Compound; Space group; System; Functional; Remark; Resistivity at 300 K [μΩ cm]; measured
WC-type niobium nitride; -; -; PBEsol; doubtful; 30.4; NbN (phase not stated): resistivity 78 μΩ cm
hexagonal tungsten carbide; P-6m2; -1.2% strain applied along the [0001] axis; PBEsol; -; 10.5; unstrained WC (P-6m2): resistivity 19 μΩ cm
L12 Pt3Zn; Pm-3m; -; PBEsol; -; 13.5; -
hexagonal ScAuGe; P6_3mc; under 2.5 GPa pressure; PBEsol; doubtful; 51.7; ScAuGe (P63mc) at ambient pressure: resistivity 60 μΩ cm (polycrystal, 300 K)
cubic WNb; Pm-3m; lattice fixed to that of WMo; PBEsol; -; 3.2; -
tetragonal WMoRhAl5; P4/mmm; -; PBEsol; -; 63.0; -
YRh2; Fd-3m; -; r2SCAN; -; 25.0; -
trigonal TaRe2; P-3m1; -; r2SCAN; -; 14.5; -
cubic titanium (Ti); Fm-3m; -; r2SCAN; -; 39.8; Ti (P63/mmc): resistivity 42 μΩ cm (293 K, handbook value)
V; Im-3m; at 16 GPa; PBEsol; doubtful; 18.8; V (Im-3m) at ambient pressure: resistivity 19.7 μΩ cm (polycrystal, 293 K, handbook value)
tetragonal ordered Ti0.25Zr0.75N; P4/mmm; lattice fixed to that of HfZr3N4; PBEsol; -; 34.3; -
B2 ZnY; Pm-3m; -; r2SCAN; -; 41.3; resistivity 30 μΩ cm (β' (ordered beta-brass type), single crystal, 298 K, approximate value)
hcp zinc; P6_3/mmc; biaxially strained by +1.2% in the (0001) plane; r2SCAN; -; 6.2; unstrained Zn (P63/mmc): resistivity 6 μΩ cm (293 K)
tetragonal Hf2Pd; I4/mmm; biaxially strained by +1% in the (001) plane; PBEsol; -; 15.3; -
B20 PtAl; P2_13; under 3 GPa pressure; PBEsol; -; 23.6; PtAl (cubic chiral B20 (FeSi type), P213) at ambient pressure: resistivity 51 μΩ cm (single crystal, 300 K, electrical transport)
cubic Laves phase lanthanum dialuminide; Fd-3m; -; r2SCAN; -; 51.2; -
Be; P63/mmc; -2.4% uniaxial strain along [0001]; PBEsol; doubtful; 3.3; unstrained Be (hexagonal, P63/mmc): resistivity 4 μΩ cm
hexagonal MoIr3; P-6m2; -; r2SCAN; -; 14.9; -
tetragonal Hf2Ge; I4/mcm; -; PBEsol; -; 22.6; resistivity 40 μΩ cm (polycrystal, 293 K, four-probe)
tetragonal TiRu2Al; P4/mmm; -; r2SCAN; -; 10.5; -
TaMo3; P4/mmm; -; PBEsol; -; 4.4; -
Hf2TiC3; P-3m1; on the lattice of Ta2TiC3; PBEsol; -; 10.5; -
fcc calcium; -; shear strain of +3% between the [001] and [110] directions; PBEsol; -; 9.8; unstrained Ca (Fm-3m): resistivity 3.36 μΩ cm (electrical conductivity)
cubic zirconium nitride; -; under 8 GPa pressure; r2SCAN; -; 12.8; ZrN (cubic (A1), Fm-3m) at ambient pressure: resistivity 13.6 μΩ cm